Simulation summary

r²SCAN run on β-Si3N4, neutral Li interstitial (Li_i), 42-atom cell finished: largest shift of a host atom = 0.060 Å
PBE run on AlTa(110) surface (P4/mmm), 11.9 Å film finished: density of states within about 0.2 eV of the Fermi level = 0.551 states/eV per atom
PBEsol run on V3NbO8 (Pmm2), N on the O site (N_O) (site 1 of 6), 12.5% N finished: lattice constant a = 3.850 Å, lattice constant b = 6.237 Å, lattice constant c = 7.827 Å, mean distance from the doped site to its 3 nearest neighbours = 1.881 Å, change in volume per atom = -5.344 %
WC run on AgTi2 (I4/mmm) finished: density of states within about 0.2 eV of the Fermi level = 0.716 states/eV per atom, mean Fermi velocity = 3.329 10⁵ m/s
PBE run on Pb3CSe (P3m1), nanosheet, 2 layers (remark: doubtful) finished: work function = 3.41 eV
MACE-MPA-0+D3(BJ) (machine-learned potential) run on rutile TiO2 (P42/mnm), (110) surface, 9.7 Å film finished: surface energy = 0.98 J/m2; vs observed: TiO2 (rutile, P42/mnm): mean surface energy = 2.2 J/m² (anhydrous surface)
LDA run on Ge3Si (P1), Al on the Ge site (Al_Ge) (site 1 of 9), 1 in 18 finished: theoretical gap between filled and empty levels = 0.000 eV
PBE run on SrCrO2 (P4/mmm) finished: largest spin moment on one atom = 2.903 μB
PBE run on PdFeSi2(001) surface (P2_1), 9.3 Å film (remark: doubtful) finished: work function = 4.68 eV
PET-OMAD-S (machine-learned potential) run on RuTiGe (P4/nmm), Si on the Ge site (Si_Ge), 1 in 8 finished: substitution energy = -0.27 eV
PBE run on NbTaAg2O6 (C2) finished: formation energy = -1.96 eV/atom
HSE06@PBE run on ZnWO4 (P2/c), (001) surface, 5.0 Å film finished: theoretical smallest direct gap = 5.719 eV
revTPSS run on RuBiO3 (R3c), Sn on the Bi site (Sn_Bi), 1 in 6 (remark: doubtful: it includes the strain energy of another functional's geometry) finished: substitution energy = -0.45 eV
r²SCAN run on AlGa3N3P(010) surface (Cm), 6.7 Å film finished: ionization energy = 5.55 eV
PBE run on BiKS2 (R-3m) finished: lattice constant a = 4.156 Å, lattice constant c = 22.32 Å; vs observed: a = 4.12, c = 22.09 Å (single crystal, single-crystal X-ray diffraction)
LDA run on hcp Fe (P63/mmc) finished: theoretical band gap = 0.00 eV; vs observed: Fe (Im-3m): band gap = 0 eV (a metal, no gap)
BLYP run on ZrHfSr2S6 (I4/m) finished: mean electron effective mass = 0.36 m_e
PET-OMat-S (machine-learned potential) run on tetragonal scheelite KO4I finished: volume = 18.6 Å³/atom; vs observed: volume = 17.49 Å³/atom (diffraction)
PBEsol run on Sc2YN3(010) surface (Immm), 4.6 Å film finished: mean distance to the nearest neighbour = 2.154 Å, distance between the film's outermost nuclei = 2.557 Å, shortest distance between two atoms = 2.102 Å
revPBE+D3(BJ) run on cubic InN(110) surface, 10.6 Å film finished: theoretical smallest direct gap = 0.523 eV; vs observed: bulk InN (zincblende, F-43m): band gap = 0.61 eV (direct)
PBE+D3 run on KCsH2F4 (I422) finished: volume = 16.6 Å³/atom
MACE-MPA-0+D3(BJ) (machine-learned potential) run on TiLaRbO4 (I4mm), P on the O site (P_O) (5-fold site), 1 in 20 finished: substitution energy = 6.00 eV
PBE run on B1 ScP(001) surface, 10.6 Å film finished: work function = 4.38 eV
PBE run on WP (P-6m2), neutral W vacancy, 36-atom cell, W-rich finished: formation energy = 0.84 eV
PBE run on Sn2Ge5Si (P3m1), P on the Ge site (P_Ge) (site 1 of 5), 20% P finished: density of states within about 0.4 eV of the Fermi level = 0.346 states/eV per atom
PBE+D3(BJ) run on Sn4S5Se3 (Pm) finished: theoretical smallest direct gap = 1.016 eV; vs observed: SnS1.25Se0.75 (alloy, P-3m1): optical gap = 1.71 eV (300 K, piezoreflectance)
WC run on NbTaScYO8 (P2) finished: hole mass (harmonic mean over directions) = 2.194 m_e
LDA run on δ-WN(11-20) surface, 5.7 Å film finished: theoretical band gap = 0.00 eV
PBEsol run on FeB-type HfSi(001) surface, 7.8 Å film (remark: doubtful: it includes the strain energy of another functional's geometry) finished: surface energy = 2.61 J/m2
PBEsol run on LiGdSe2 (R-3m), neutral Gd-on-Li antisite, 28-atom cell, from the pure elements finished: formation energy = -0.96 eV
SevenNet-l3i5 (machine-learned potential) run on AlGa5SiAs5 (R3), middle pair finished: interaction energy of the pair (negative for attraction) = -0.130 eV
PBE run on CdSe, (110)-oriented film, about 13 Å thick, with S for the outermost Se finished: electron affinity = 4.67 eV